4H-Ag (No. 194), +1.5% uniaxial strain along [1-100] / r2SCAN meta-GGA / calculated energy band gap: 0.0 eV [experimental value: unstrained Ag (phase not stated): band gap = 0 eV (a metal, no gap)]
HfTeO4 (No. 65) / MACE-MPA-0+D3(BJ) (machine-learned potential) / B_0: 184 GPa
CoMnLu (No. 74) / GGA-PBEsol (remark: not the ground state) / crystal density: 11.29 g/cm3 / mean nearest-neighbour distance: 2.528 Å / a-axis length: 4.630 Å / b-axis lattice constant: 5.136 Å / unit-cell edge length c: 7.143 Å / average Lu-site bond length (16 nearest neighbors): 2.930 Å
HfSiO4 (F-43m), -1.5% biaxial strain in the (001) plane / HSE06@PBE / calculated energy band gap: 6.4 eV [experimental value: unstrained HfSiO4 (amorphous): band gap = 6.0 eV]
2H-WSSe (No. 186), +2% biaxial strain in the (0001) plane, other dimensions held / r2SCAN meta-GGA / hole eff. mass (directional harmonic avg.): 0.625 m_e
Mo3VS7Se (Cm), at 4 GPa / DFT-LDA (remark: doubtful) / electronic DOS in a window of about ±0.4 eV centered on the Fermi energy: 0.248 states/eV per atom
HfTaSi2 (No. 59) / revPBE / electronic DOS in a window of about ±0.2 eV centered on the Fermi energy: 0.410 states/eV per atom
NiPtSi (No. 194) / PET-OMat-S (machine-learned potential) / min. optical phonon freq. at Γ (imag. as negative): -128.0 cm^-1
BaK2GeO4 (No. 82), at 6 GPa / GLLB-SC / calculated energy band gap: 6.8 eV
BiSbSeTe2, two-dimensional structure / DFT-LDA / calculated E_g (direct): 1.062 eV
WRu2 (Fd-3m) / PET-OMAD-S (machine-learned potential) / V/N: 15 A^3/atom
MgSb2O6 (P42/mnm) / PBEsol+D3(BJ) (remark: doubtful: it includes the strain energy of another functional's geometry) / formation energy per atom: -1.9 eV atom⁻¹ [experimental value: formation enthalpy = -1733 kJ/mol (at 298 K, from the Gibbs energy and entropy)]
WGeO4 (No. 52) / revPBE (remark: doubtful: it includes the strain energy of another functional's geometry) / formation energy per atom: -1.7 eV atom⁻¹
inverse spinel Ga2MgO4 (No. 74) / GLLB-SC / CBM effective mass: 0.32 m_e
ordered Zr0.5Ti0.5O2 (No. 65), -2.4% biaxial strain in the (100) plane, other dimensions held / GGA-PBE / mean nearest-neighbour distance: 1.981 Å / shortest O nearest-neighbour distance: 1.962 Å / distance from O to its farthest first-shell neighbor: 2.072 Å
AlGaInP3 (No. 156), P3m1 order with 0% unlike pairs / PBE+D3(BJ) (remark: doubtful: it includes the strain energy of another functional's geometry) / E − E(P3m1 order, 33% unlike pairs): -0.728 meV per atom
Pt3IrMo4 (No. 25), -2.25% biaxial strain in the (001) plane / PET-MAD-S 1.6 (machine-learned potential) / V/N: 15 A^3/atom
zinc-blende AgBr / PBE+D3 / V/N: 30 A^3/atom [experimental value: AgBr (Fm-3m): volume = 24.04 Å³/atom (diffraction)]
Ru2NbTi (No. 225), at 15 GPa / GGA-PBE (remark: without LO-TO splitting) / highest optical phonon frequency at Γ: 234 cm^-1
HfZr2N3 (I4/mmm) / GGA-PBEsol / electronic DOS in a window of about ±0.2 eV centered on the Fermi energy: 0.307 states/eV per atom
Sc2BiLaO6 (No. 164) / MACE-MPA-0 (machine-learned potential) / min. optical phonon freq. at Γ (imag. as negative): 37.79 cm^-1
AlGa2BN2As2 (No. 156) / MACE-MPA-0 (machine-learned potential) / V/N: 15 A^3/atom
FeSi2 (No. 69), on the lattice of FeGe2 / GGA-PBEsol / calculated energy band gap: 0.0 eV [experimental value: unstrained FeSi2 (Cmce): band gap = 0.87 eV (direct, optical absorption)]
LaRhGe3 (I4mm) / rev-vdW-DF2 / formation energy per atom: -0.7 eV atom⁻¹
Li4Fe4As3Bi (P4mm), -1.6% uniaxial strain along [001] / GGA-PBEsol / electronic DOS in a window of about ±0.4 eV centered on the Fermi energy: 0.665 states/eV per atom
TeBr2 (No. 136), on the lattice of TeI2 / GLLB-SC / hole eff. mass (directional harmonic avg.): 1.988 m_e
Al2RhCo (No. 123) / GGA-PBE / formation energy per atom: -0.8 eV atom⁻¹
BAl5N5P (No. 156), +2.4% uniaxial strain along [0001], other dimensions held / HSE06@PBE / calculated E_g (direct): 2.123 eV
InAl2 (I4/mmm), at 4 GPa / GGA-PBE / electronic DOS in a window of about ±0.2 eV centered on the Fermi energy: 0.423 states/eV per atom
Cd4Se3Te (P3m1), +2.4% biaxial strain in the (0001) plane, other dimensions held / GGA-PBE / mean nearest-neighbour distance: 2.739 Å / shortest Se nearest-neighbour distance: 2.714 Å / distance from Se to its farthest first-shell neighbor: 2.761 Å
V3B4 (No. 71), -2% biaxial strain in the (010) plane / GGA-PBEsol / electronic DOS in a window of about ±0.2 eV centered on the Fermi energy: 0.401 states/eV per atom / strain energy E_s: 14.99 meV per atom / half-trace of the in-plane stress tensor (compression negative): -14.60 GPa
AlNiLa2O6 (No. 123) / GGA-PBEsol / V/N: 11 A^3/atom